1. K1 Se2 Ta1 (space group P63/mmc, #194): optB88-vdW calculated band gap 0.63 eV
2. Cs2 H5 In1 (space group P4/mmm, #123): vdW-DF2 formation energy -0.12 eV/atom
3. Ba2 Bi1 I1 (space group P4/mmm, #123): r2SCAN volume 45.8 Å³/atom
4. Cu1 Sn2 Te3 (space group Immm, #71): PET-OMat-S (machine-learned potential) formation energy -0.14 eV/atom
5. Mn1 Pb1 Sc1 (space group P4/nmm, #129), on the lattice of ScMnGe: HSE06 net magnetic moment 1.25 μB/atom
6. Al4 As1 In2 N5 (space group P3m1, #156): HSE06 calculated band gap 0.00 eV
7. Ir1 Pt1 Sr2 (space group R3m, #160): LDA density of states within about 0.2 eV of the Fermi level 0.699 states/eV per atom, mean Fermi velocity 3.259 10⁵ m/s
8. C4 Cr2 Ta1 Zr1 (space group P2/m, #10): PBEsol (remark: not the ground state) longitudinal speed of sound in a polycrystal 7.414 km/s, transverse speed of sound in a polycrystal 4.336 km/s, elastic Debye temperature 663.0 K
9. Cr1 Li2 O4 Rb1 (space group I-42m, #121), spins alternating (001) planes: LDA+U largest spin moment on one atom 1.015 μB
10. C14H20CuF12N2O2 (space group P2/c): rVV10 net magnetic moment 0.02 μB/atom
11. NbMoTe4 (space group Amm2): r2SCAN+rVV10 volume 26.5 Å³/atom
12. F11 O5 Sb7 (space group C2, #5), at 2.5 GPa: PBEsol (remark: doubtful) hole mass (harmonic mean over directions) 3.948 m_e
13. O12 Sc6 W1 (space group R-3, #148): PBEsol volume 11.2 Å³/atom; vs measured: volume 11.66 Å³/atom (diffraction)
14. Ag1 In3 Ir2 Y3 (space group P-62m, #189), at 2 GPa: r2SCAN lattice constant a 7.621 Å, lattice constant c 3.820 Å, density 9.535 g/cm³, mean distance to the nearest neighbour 2.864 Å, shortest distance from Y to its first shell of neighbours 2.990 Å, longest distance from Y to its first shell of neighbours 3.356 Å
15. ilmenite zinc metastannate: LDA calculated smallest direct gap 1.442 eV; vs measured: optical gap 3.7 eV (at an unstated temperature, by optical absorption)
16. C3 Ge4 Si5 (space group P3m1, #156), +0.8% biaxial strain in the (0001) plane: MACE-MPA-0 (machine-learned potential) volume 16.0 Å³/atom
17. S1 Sb4 Se1 Te4, two-dimensional crystal, +2% uniaxial strain along a shortest lattice vector, other dimensions held: HSE06@PBE (remark: doubtful) electron affinity 4.11 eV
18. Cs2GeBr4 (space group I4/mmm): HSE06 calculated smallest direct gap 1.835 eV
19. C4H12Br2CuN20 (space group P4nc, #104): r2SCAN+D3(BJ)-ATM hole mass (harmonic mean over directions) 1.158 m_e, largest spin moment on one atom 0.688 μB
20. Ga2 P2 Sr1 (space group P63/mmc, #194): PBEsol+D3(BJ) formation energy -0.71 eV/atom
21. Cd1 Cu2 Se4 Si1 (space group I-42m, #121): PBEsol volume 22.0 Å³/atom
22. C1 Ga1 V2 (space group P63/mmc, #194), +2% biaxial strain in the (0001) plane, other dimensions held: HSE06 density of states within about 0.2 eV of the Fermi level 0.426 states/eV per atom, energy relative to the unstrained cell 13.19 meV/atom, mean in-plane stress, positive in tension 8.486 GPa
23. LiNbO3-type MgTiO3 (space group R3c), +0.75% uniaxial strain along [1-100]: DD-RSH-CAM calculated band gap 6.64 eV; vs measured: unstrained MgTiO3 (R-3): band gap 3.7 eV (298 K)
24. Ni4 Sc3 Zn2 (space group C2/m, #12): vdW-DF2 density of states within about 0.2 eV of the Fermi level 0.574 states/eV per atom